Simulation summary

At the revPBE+D3 level, γ-CuI (F-43m) shows a volume of 26 Å³/atom. Experiment gives CuI (F-43m) a volume of 27.74 Å³/atom (diffraction).